First-principles data

CoNiSi₄ (Fd3̄m); GGA-PBE; V/N 13.0 Å^3/atom
V2MnCoSb2 (R3m); MACE-MPA-0 (machine-learned potential); Hill shear modulus 39.56 GPa; Young's modulus (Voigt–Reuss–Hill average) 109.1 GPa; C11 205.2 GPa; C12 125.4 GPa; C13 130.7 GPa; C33 171.5 GPa
Li8FeZnGe3 (R3c); GGA-PBE; V/N 15.1 Å^3/atom
ZrGeSi₂O₈ (P3m1); AM05; me* 0.88 mₑ
WHfTe₄, sheet, ε_biax = +1.5% in plane; HSEsol; calculated VBM–CBM gap 0.00 eV
WTeO₆ (P4/mmm); GGA-PBE; heat of formation -1.40 eV atom⁻¹
MoVTe₄ (P6̄m2), under biaxial strain of +1.5% in the (0001) plane, other dimensions fixed; r²SCAN; net magnetization 0.17 μB/atom
Ga4S3Se3 (P2/m), on the lattice of Al4S3Se3; LDA (remark: doubtful); average DOS within approximately ±0.2 eV of the Fermi level 0.203 states/eV per atom
SiGe (P3m1), +0.75% shear strain between [1-100] and [0001]; LDA (remark: doubtful: the gap is so narrow that the bands may be inverted); me* 0.23 mₑ
AlGaHfMoO₈ (Cm), biaxially strained by +2.4% in the (010) plane; vdW-DF-C09 (remark: doubtful); directionally averaged hole effective mass (harmonic mean) 5.150 mₑ
Rb2SBr3I3 (R3m), +1.5% shear strain between [0001] and [1-100]; GGA-PBEsol (remark: doubtful); me* 0.25 mₑ
CsPbBrCl₂ (P4/mmm), ε = +2.25% along [001], all other strain components zero; r²SCAN; calculated VBM–CBM gap 2.01 eV [lab value: unstrained CsPbBrCl2 (alloy, Pnma): band gap = 2.88 eV]
AlB₃N₄ (Pmm2), pressurized to 1 GPa; HSE06@PBE; calculated VBM–CBM gap 3.78 eV
Ca₂ZnN₂ (I4/mmm), under biaxial strain of +2.4% in the (001) plane, other dimensions fixed; GGA-PBE (remark: doubtful); me* 0.35 mₑ
TiNbCN (R3m), in the unit cell of CrNbCN; LDA; average DOS within approximately ±0.2 eV of the Fermi level 0.352 states/eV per atom
BaSn₃O₄ (Cm); r2SCAN+rVV10; me* 0.54 mₑ
MoIrGe₂ (P2₁); PET-OMAD-S (machine-learned potential); V/N 14.8 Å^3/atom
ordered Sn₀.₂₅Si₀.₇₅ (Pmn2₁), in the unit cell of GeSi₃; GGA-PBEsol; calculated VBM–CBM gap 0.00 eV
AlSb₂PTe₅ (P3̄m1), P3̄m1-ordered, unlike-pair fraction 0%; MACE-MPA-0 (machine-learned potential) (remark: doubtful: it includes the strain energy of another functional's geometry); heat of formation -0.07 eV atom⁻¹
Mg2BiBr (R-3m); MACE-MPA-0 (machine-learned potential) (remark: without LO-TO splitting); highest phonon wavenumber at q = 0 (without LO–TO splitting) 192 cm^-1
ordered Sn₀.₅Si₀.₅O₂ (F4̄3m); GGA-PBEsol; density 2.595 g/cm^3; average nearest-neighbour interatomic distance 1.670 Å; a-axis length 8.141 Å; average Sn-site bond length (4 nearest neighbors) 1.901 Å
MnGa2Se4 (I-42m), -2.4% biaxial strain in the (001) plane; SevenNet-0 (machine-learned potential); V/N 25.0 Å^3/atom [lab value: unstrained MnGa2Se4 (I-4): volume = 24.76 Å³/atom (diffraction)]
GaAlB2N4 (Pmm2); PET-MAD-S 1.6 (machine-learned potential) (remark: doubtful: it includes the strain energy of another functional's geometry); heat of formation -0.29 eV atom⁻¹
RuCuAl2 (Cmme), +2.4% uniaxial strain along [100], other dimensions held; vdW-DF-C09; average DOS within approximately ±0.2 eV of the Fermi level 0.518 states/eV per atom; strain energy 8.233 meV per atom; tension-positive uniaxial stress 7.565 GPa